DFT results

With DFT (PBEsol), we obtain for the GaAl2P2As(100) surface in Imm2, orthorhombic (slab thickness = 11.7 Å) an electron affinity of 4.42 eV.

Calculations on the (11-20) surface of GaAlN2 in P3m1 (4.8 Å film) with DFT-LDA yield an electron affinity of 4.26 eV.

With SCAN, we obtain for the Cd3Zn2Se4Te(010) surface in Cm, monoclinic (slab thickness = 8.6 Å) an electron affinity of 4.11 eV.

With HSE06@PBE, we obtain for the Mg4ZnO5(001) surface in Immm, orthorhombic (slab thickness = 22.1 Å) an electron affinity of 2.27 eV.

Calculations on the rutile tin dioxide(100) surface (slab thickness = 4.8 Å) with DFT (PBEsol) yield an electron affinity of 6.25 eV. In the lab, SnO2 (P42/mnm) shows an electron affinity of 4.45 eV.

Calculations on a 2D slab of ZrSSe in P3m1, trigonal (3 layers thick) with r2SCAN+D3(BJ) (remark: doubtful) yield an electron affinity of 5.14 eV.

Calculations on a sheet of beta-InSe in P63/mmc (2 layers) with HSEsol yield an electron affinity of 4.41 eV. Measurements on InSe (layered, R3m) find an electron affinity of 4.45 eV (few layers).

Calculations on the rhombohedral aluminum carbide(11-20) surface in R-3m, rhombohedral (slab thickness = 6.7 Å) with DFT-LDA yield an electron affinity of 3.47 eV.

Calculations on a 2D slab of In5GaSe6 in Cm, monoclinic (2 layers thick) with r2SCAN+D3(BJ) (remark: doubtful) yield an electron affinity of 4.29 eV.

With DFT (PBEsol), we obtain for the AgCu2Al3O6(100) surface in C2/m, monoclinic (slab thickness = 12.9 Å) an electron affinity of 5.09 eV.

Calculations on the chalcopyrite magnesium silicon phosphide(110) surface (slab thickness = 12.2 Å) with r2SCAN meta-GGA yield an electron affinity of 4.23 eV.

With PBE+D3, we obtain for the zinc blende indium phosphide(110) surface in F-43m, cubic (slab thickness = 8.2 Å) an electron affinity of 3.80 eV. When it is measured, the electron affinity is 4.4 eV ((110) face, derived from the photoelectric threshold).

With DFT (PBE), we obtain for the YSc2N3(001) surface in Cmcm, orthorhombic (slab thickness = 7.0 Å) an electron affinity of 2.83 eV.

Calculations on a 2D slab of VReSe4 with MS2 yield an electron affinity of 4.25 eV.

With HSE06@PBE, we obtain for a 2D slab of Hg3AsSe3SI in P63mc, hexagonal (2 layers thick) (remark: doubtful) an electron affinity of 3.69 eV.

With r2SCAN meta-GGA, we obtain for the TiCrO4(100) surface in Pmn21, orthorhombic (slab thickness = 4.4 Å) an electron affinity of 5.06 eV.